tetragonal Cs₃Au₂Cl₂Br₃ (No. 139) by r²SCAN+D4 → electron band mass 0.36 m_0
orthorhombic SO₂ (No. 43) by HSE06 hybrid DFT → calculated lowest direct bandgap 5.041 eV
tetragonal CaScPt₂Zn intermetallic (No. 119) by HSE06 hybrid DFT → enthalpy of formation -0.98 eV per atom
orthorhombic beryllium cadmium selenide (BeCdSe₂) (No. 33) by r2SCAN meta-GGA → cell volume per atom 22.2 A^3/atom
Mo3WO12 (Cm), at 6 GPa by optB86b-vdW → calculated E_gap 1.15 eV
monoclinic ordered In₀.₄Ga₀.₄Al₀.₂As₀.₆P₀.₄ (No. 8) by DFT (PBEsol) → enthalpy of formation -0.30 eV per atom
cubic strontium lanthanum iron oxide (Sr₂LaFeO₆) (No. 225) by r2SCAN meta-GGA (remark: not the ground state) → enthalpy of formation -2.59 eV per atom
chalcopyrite-type ZnSiP₂ by vdW-DF → calculated lowest direct bandgap 1.675 eV; vs experimental value: smallest direct gap 2.96 eV (chalcopyrite, 298 K, at Gamma)
cubic ordered Sc₃Si₀.₅Ge₀.₅C (No. 225), (001) in-plane biaxial strain of +1.6% by DFT-LDA → cell volume per atom 16.9 A^3/atom
orthorhombic PbZn₃Se₃Te (No. 25) by DFT (PBEsol) → cell volume per atom 27.2 A^3/atom
monoclinic LuHTeSe (No. 6) by PET-MAD-S 1.6+D3(BJ) (machine-learned potential) → lowest optical phonon frequency at Γ (imaginary shown as negative) 48.44 1/cm
tetragonal Sc₃Ni₂Zn intermetallic (No. 123) by DFT (PBEsol) (remark: doubtful) → DOS near E_F (about ±0.2 eV) 0.710 states/eV per atom
LaCuGe2Si (I4mm) by HSE06 hybrid DFT → DOS near E_F (about ±0.2 eV) 0.267 states/eV per atom
tetragonal Zr₆CN₅ (No. 123) by SevenNet-l3i5 (machine-learned potential) → cell volume per atom 12.5 A^3/atom
rhombohedral Al₇P₅Sb₂ (No. 160) by MS0 → reciprocal of the direction-averaged inverse hole effective mass 0.311 m_0
cubic BaF2 (Fm-3m) by DFT (PBEsol) → calculated E_gap 6.83 eV; vs experimental value: band gap 10.6 eV (probably a direct gap, at 298 K, by two-photon absorption)
V4GeTe8 (F-43m) by DFT (PBEsol) → calculated density 6.827 g/cc, avg. NN distance r_NN 2.613 Å, unit-cell parameter a 10.81 Å, avg. NN distance at the Ge site (4 neighbors) 2.635 Å
MgInP (P3m1) by SCAN → DOS near E_F (about ±0.2 eV) 0.132 states/eV per atom
cubic CdO2 (Pa-3), -3.6% biaxial strain in the (110) plane by r2SCAN meta-GGA → cell volume per atom 12.1 A^3/atom
rhombohedral gallium nitride (Ga₂N) (No. 166) by r2SCAN meta-GGA → calculated density 6.824 g/cc, avg. NN distance r_NN 2.156 Å, unit-cell parameter a 3.067 Å, unit-cell edge length c 27.50 Å, avg. NN distance at the Ga site (3 neighbors) 2.156 Å
orthorhombic Si₃Se₄ (No. 55), uniaxially strained by +1.6% along [010] by r2SCAN meta-GGA → calculated E_gap 0.00 eV
Mg3Zn4S5Se2 (R3m) by DFT (PBEsol) → enthalpy of formation -0.99 eV per atom
NbRh5 (Cmmm) by HSE06 hybrid DFT → enthalpy of formation -0.48 eV per atom
Ca2SnO4 (Pbam) by r2SCAN meta-GGA (remark: without LO-TO splitting) → maximum zone-center phonon frequency (no LO-TO splitting) 624 1/cm
tetragonal TaAuAg intermetallic (No. 129) by DFT (PBEsol) → electrical resistivity at 300 K 10.1 uOhm cm
rhombohedral lutetium bismuth oxide (LuBiO₃) (No. 148), at a pressure of 6 GPa by r2SCAN meta-GGA → calculated lowest direct bandgap 2.950 eV
orthorhombic Re₂CoSn₃ intermetallic (No. 65) by DFT (PBEsol) → cell volume per atom 18.9 A^3/atom
trigonal ordered MoS₀.₂₅Te₁.₇₅ (No. 156), uniaxially strained by -3% along [0001] by r²SCAN+rVV10 → unit-cell parameter a 3.503 Å, unit-cell edge length c 27.07 Å, calculated density 7.558 g/cc, avg. NN distance r_NN 2.670 Å, min. S–1NN distance 2.467 Å, distance from sulfur to the furthest atom in its first coordination sphere 2.467 Å
monoclinic ordered Sn₀.₂Si₀.₈ (No. 12) by PET-OMat-S (machine-learned potential) → cell volume per atom 23.0 A^3/atom
monoclinic barium vanadium oxide (Ba₂V₃O₉) (No. 4) by r2SCAN meta-GGA → magnetic moment 0.07 Bohr magnetons per atom
zinc-blende ZnSe by GLLB-SC → calculated E_gap 2.29 eV; vs experimental value: band gap 2.67 eV (300 K, direct)
monoclinic Sr₂YAlAg₂Se₆ (No. 8) by r2SCAN meta-GGA → cell volume per atom 24.7 A^3/atom